DFT results

Mg3 O12 Si4 Zn1 (C2, #5) by HSE06@PBE -> computed band gap E_g 6.06 eV
phenacite-type trigermanium tetranitride(0001) slab, d_slab = 6.2 Å by PBE0@PBE -> computed band gap E_g 2.84 eV
Al1 As12 Ga2 In9 (Cm, #8) by HSE06+D3(BJ) -> computed band gap E_g 0.31 eV
ordered Mg0.5Cd0.5Cl2 (C2/m, #12) by optB86b-vdW -> computed band gap E_g 3.86 eV
GaAlNP (P3m1), (11-20) surface, 7.0 Å film by PBE+D4 -> computed band gap E_g 1.15 eV
beta-Si3N4 (P63/m) by PBE+D3(BJ) -> computed band gap E_g 4.13 eV; vs measured: Si3N4 (amorphous): band gap 5.0 eV (298 K)
PbCl2 (Fm-3m) by r²SCAN -> computed band gap E_g 3.79 eV; vs measured: PbCl2 (orthorhombic, Pnma): band gap 4.88 eV (298 K)
BaCaHfZrO6 (I-4) by PBE0@PBE -> computed band gap E_g 6.42 eV
As3 Ga1 In2(11-20) slab (P3m1, #156), d_slab = 8.6 Å by HSE06 -> computed band gap E_g 1.49 eV
Mo1 S1 Se1 (P-3m1, #164), 2D sheet, layer count 4 by r2SCAN+rVV10 -> computed band gap E_g 0.77 eV; vs measured: Mo1 S1 Se1 (P3m1): optical gap 1.68 eV (film, 1 layer, photoluminescence)
BaSrTi2O6 (BST 50/50) (Fm-3m, #225) by GW (G0W0@PBE) -> computed band gap E_g 3.35 eV; vs measured: BaSrTi2O6 (alloy, Pm-3m): band gap 3.46 eV (film, optical absorption edge)
SiO2 (silicon(IV) oxide) (I-4, #82), (110) slab, d_slab = 18.8 Å by PBE0@PBE -> computed band gap E_g 6.37 eV; vs measured: bulk SiO2 (phase not stated): band gap 8.95 eV